Calculated properties

In experiments on TaB2 (P6/mmm), the bulk modulus is 336.3 GPa (AlB2-type hexagonal, powder, equation of state from high-pressure X-ray diffraction).
Q: What does PET-MAD-S 1.6 (machine-learned potential) give for AlB2-type TaB$_2$ in #191?
A: The bulk modulus is 250 GPa.

Q: What does DFT (LDA) give for breithauptite (NiSb) (at 15 GPa)?
A: The DOS within ~0.2 eV of E$_F$ is 0.423 states/eV per atom.

Q: What does DFT (r2SCAN) give for C49 TiSi$_2$?
A: The DOS within ~0.2 eV of E$_F$ is 0.243 states/eV per atom.

Q: What does DFT (LDA) give for ZrHfGeSi in #123?
A: The DOS within ~0.2 eV of E$_F$ is 0.239 states/eV per atom and the ⟨v$_F$⟩ is 4.110 10⁵ m/s.

Q: What does DFT (PBEsol) give for InBNP in #156 (remark: without LO-TO splitting)?
A: The ω$_{max}$(Γ) is 925 cm⁻¹.

In the lab, Pd (Fm-3m) shows a resistivity of 10.8 μΩ cm (fcc, 273 K).
Q: What does DFT (r2SCAN) give for Pd?
A: The intrinsic resistivity at 300 K is 10 μΩ-cm.

Q: What does DFT (PBEsol) give for NbWMo2 in Fm-3m?
A: The second-order elastic constant C$_{44}$ is 99.68 GPa, the intraband plasma frequency ω$_p$ (isotropic average) is 7.730 eV, the orientation-averaged ρλ product is 7.045 10⁻¹⁶ Ω m², the isotropic Poisson ratio (VRH) is 0.305, the polycrystalline longitudinal elastic wave velocity v$_l$ is 5.911 km/s and the polycrystalline transverse sound velocity is 3.132 km/s.

Task: estimate the HSE06@PBE result for ZnBeSe$_2$ in #160 (+0.5% biaxial strain in the (0001) plane).
Answer: calculated E$_{gap}$ 3.4 eV

Experimentally, unstrained Li3Sb (Fm-3m) has a volume of 17.75 Å³/atom (diffraction).
Task: estimate the PBEsol+D3(BJ) result for Li$_3$Sb in #225 (-1.6% biaxial strain in the (001) plane).
Answer: atomic volume 16 Å³ per atom

In experiments on RbI (Fm-3m), the electron mass is 0.72 m_e (polaron mass, low temperature, cyclotron resonance).
Task: estimate the DFT (PBEsol) result for rock-salt RbI.
Answer: m$_e$* 0.33 m_e

Experiment gives NaI (Fm-3m) a highest zone-centre phonon of 115 cm⁻¹ (film, far-infrared transmission).
Task: estimate the DFT (PBE) result for rock-salt NaI (remark: without LO-TO splitting).
Answer: ω$_{max}$(Γ) 103 cm⁻¹

Task: estimate the PET-OMAD-S (machine-learned potential) result for Ga$_3$InSb$_4$ in #115.
Answer: second-order elastic constant C$_{44}$ 31.04 GPa, isotropic Poisson ratio (VRH) 0.281, Vickers hardness (empirical model) 3.553 GPa, polycrystalline longitudinal elastic wave velocity v$_l$ 3.712 km/s, polycrystalline transverse sound velocity 2.047 km/s and elastic Debye temperature θ$_D$ 218.6 K